First-principles data

Compound, Symmetry, Case, Theory, Remark, Result, experiment
Li2PbSnS2Se2, C2, -, PBEsol, -, average volume per atom 23.3 Å³/atom, -
Sb2S2Se, Immm, -, HSE06, doubtful, computed VBM–CBM gap 0.29 eV, "Sb2S2Se (alloy, Pnma): band gap 1.42 eV (film, optical transmission)"
Co6NiSn2Si2, P3m1, -, PBEsol+DMFT, -, maximum PM-phase persistent d-shell moment 0.735 μB; largest unscreened (instantaneous) d-shell local moment 1.553 μB; ratio of the quasiparticle effective mass to the band mass 1.743, -
Pt2Ag, Cmcm, -, LDA, doubtful: it includes the strain energy of another functional's geometry, enthalpy of formation 0.09 eV atom⁻¹, -
2H delafossite YCuO2, -, "(10-10) in-plane biaxial strain of +2.4%, no out-of-plane cell relaxation", PBEsol, -, strain energy 15.69 meV per atom; mean in-plane stress σ∥ (positive = tensile) 7.197 GPa, -
MnFe5In4, P4/mmm, -, r2SCAN, doubtful: it includes the strain energy of another functional's geometry, enthalpy of formation 0.32 eV atom⁻¹, -
SrAuP, I-4m2, -, PBEsol, -, computed VBM–CBM gap 0.00 eV, -
Co3AgCu4, Cm, -, PBEsol, -, net spin moment 0.60 μB per atom, -
Cd2Pb3SnS6, P3m1, -, PET-MAD-S 1.6 (machine-learned potential), -, average volume per atom 24.1 Å³/atom, -
InSc4N5, I4/m, -0.75% biaxial strain in the (001) plane, optB88-vdW, -, electron effective mass m* 0.53 m_e, -
Cd2Hg2SeTe3, P1, -, r2SCAN, -, average volume per atom 33.9 Å³/atom, -
Ca4ZnCu5In2, Amm2, on the lattice of Ca4ZnCu5Al2, r2SCAN+D3(BJ), -, density of states N(E) averaged over approximately EF ± 0.4 eV 0.416 states/eV per atom, -
MgTe, F-43m, +0.5% biaxial strain in the (110) plane, PBEsol, -, strain energy 0.277 meV per atom; mean in-plane stress σ∥ (positive = tensile) 0.281 GPa, -
MoWCu2Rh2, Imm2, -, PET-OMat-S (machine-learned potential), -, lowest zone-centre optic mode frequency (negative when imaginary) -38.48 1/cm, -
NpGa6, P4/mmm, -, PET-OMat-S (machine-learned potential), -, largest normal-mode wavenumber at the simulation cell's Brillouin-zone center 358.6 1/cm, -
CsCdAs3O6, R3, -, PBEsol, -, average volume per atom 19.9 Å³/atom, -
NiPtCu6, P4/mmm, -, PET-OMat-S (machine-learned potential), -, enthalpy of formation -0.06 eV atom⁻¹, -
SrTaNO2, Pmc21, uniaxial [010] strain of -1%, HSE06, -, E_onset (α = 10 μm⁻¹) 3.900 eV; power reflection coefficient at 589 nm 16.98 %; n(589 nm) 2.402; optical extinction coefficient at a wavelength of 589 nm 0.001; n(193 nm) 2.277; optical extinction coefficient at a wavelength of 193 nm 0.949, -
Sc4Fe3Pd, Cmmm, -, PBEsol, doubtful: it relaxed to a cell whose proportions differ from the given one's by over 8%, density of states N(E) averaged over approximately EF ± 0.2 eV 1.011 states/eV per atom; spin polarization near EF -61.82 %, -
ordered cubic perovskite Pb2InNbO6, -, -, LDA, -, electron effective mass m* 0.27 m_e, -
Fe6BGe2, P-62m, -, rMGGAC, -, net spin moment 1.54 μB per atom, -
In2Al5P6As, R3m, +1.5% equibiaxial strain in (11-20), PBEsol, doubtful, electron effective mass m* 0.35 m_e, -
Ca4Co3Ir3Pb2, R-3m, +2% equibiaxial strain in (0001), PBEsol+DMFT, -, computed VBM–CBM gap 0.00 eV, -
Ga3B5N5As3, P3m1, -, r2SCAN+rVV10, -, computed VBM–CBM gap 0.00 eV, -